Computed values

Crystal; Symmetry; System; Theory; Remark; Result; observed
tetragonal Fe2Co6H; I4/mmm; -; DFT (r2SCAN); -; volume 10 Å³/atom; -
triclinic Cr3O8; P-1; -; hybrid DFT (HSE06); -; volume 16 Å³/atom; -
monoclinic BeCdP2Se; P2_1/c; -; DFT (PBE); -; net magnetic moment 0.0 μB/atom; -
Er3Au; Pnma; -; DFT (r2SCAN); -; "density 10.72 g/cm³; states at Fermi level 0.54 per eV per atom"; -
cubic TiBe; Pm-3m; -; DFT (PBE); -; "density 3.75 g/cm³; energy above competing phases 3 meV/atom; cohesive energy 4.65 eV/atom; states at Fermi level 0.24 per eV per atom"; -
orthorhombic HfRu9; Pmma; -; DFT (r2SCAN); -; volume 14 Å³/atom; -
La2AlSi2; Immm; -; DFT (r2SCAN); -; volume 24 Å³/atom; -
trigonal BaGeTeO6; P312; -; DFT (PBE); -; "density 5.27 g/cm³; energy above competing phases -61 meV/atom; cohesive energy 4.74 eV/atom"; -
Ra2BiTaO6; I4/mmm; -; hybrid DFT (HSE06); -; "calculated least direct gap 4.04 eV; density 9.57 g/cm³; energy above competing phases 10 meV/atom"; -
orthorhombic La3O3(BO3); Amm2; -; DFT (r2SCAN); -; volume 16 Å³/atom; -
monoclinic Na2(OH)2·3H2O; Cm; -; r²SCAN+rVV10; -; volume 8 Å³/atom; -
Li4Mn2AgAs3; Imm2; transition: Curie; PBE force theorem; -; "Curie-Weiss temperature by the force theorem -2462 K; magnon bandwidth by the force theorem 135 meV"; -
monoclinic K2CrF4; P2_1/c; -; r²SCAN+U+rVV10; -; "density 3.02 g/cm³; energy above competing phases 78 meV/atom"; -
orthorhombic LiScC; Pnma; -; hybrid DFT (HSE06); -; "calculated least direct gap 1.11 eV; density 3.14 g/cm³; energy above competing phases 141 meV/atom"; -
monoclinic TiSi2O6; C2; compare: mixture; RPBE; -; "volume in RPBE 15.98 Å³ per atom; formation energy in RPBE -2.732 eV per atom"; -
tetragonal LiLuMo2O8; I-4m2; -; r²SCANh; -; "calculated least direct gap 4.67 eV; density 5.16 g/cm³; energy above competing phases 49 meV/atom"; LiLuMo2O8 (scheelite-type, I41/a): band gap 3.58 eV
GdGaWO6; P321; -; r²SCAN+U; the magnetic order is undecided; net magnetic moment 0.8 μB/atom; -
Ag2GeS3; Cc; -; DFT (r2SCAN); -; net magnetic moment 0.0 μB/atom; -
tetragonal Rb2CaH4; I4/mmm; compare: mixture; DFT (PBE); -; "volume in PBE 21.56 Å³ per atom; formation energy in PBE -0.324 eV per atom"; volume 21.43 Å³/atom (diffraction)
RbMn3CrO8; R3m; -; hybrid DFT (HSE06); -; calculated least direct gap 2.96 eV; -
Pt2GeSiTe2; P21; -; r²SCAN+rVV10; -; volume 20 Å³/atom; -
rhombohedral K4HgP2; R-3m; -; r²SCAN+D3; -; volume 35 Å³/atom; volume 35.78 Å³/atom (diffraction)
Heusler Rh2ZrSn; Fm-3m; -; DFT (r2SCAN); -; "density 10.12 g/cm³; energy above competing phases 46 meV/atom; cohesive energy 5.75 eV/atom; states at Fermi level 0.82 per eV per atom"; -
monoclinic RbKBi2O4; C2; -; DFT (r2SCAN); -; volume 20 Å³/atom; -
tetragonal Li5GaO4; P-42m; -; r²SCANh; -; calculated band gap 5.6 eV; -
monoclinic GdNbH8; C2/c; -; DFT (r2SCAN); -; formation energy -0.2 eV/atom; -
orthorhombic Li2FeScO4; Imma; -; r²SCAN+U; -; lead of the lowest order, collinear or not, over parallel spins 6 meV per magnetic atom; -
MnFe2TcO6; Pc; -; r²SCAN+U; -; calculated least direct gap 1.25 eV; -
monoclinic Co6H; C2/m; -; DFT (r2SCAN); -; "largest atomic moment 1.97 μB; magnetisation 1.89 T; size of the spin polarisation at Fermi level 63 %; lead of parallel spins over the best other order 54 meV per magnetic atom"; -
La2Ir2Zn; P4/mbm; -; DFT (r2SCAN); -; calculated band gap 0.0 eV; -
orthorhombic GdCrNbN4; Amm2; -; DFT (r2SCAN); -; volume 11 Å³/atom; -
BeB2O4; I-4; -; DFT (PBE); -; volume 7 Å³/atom; -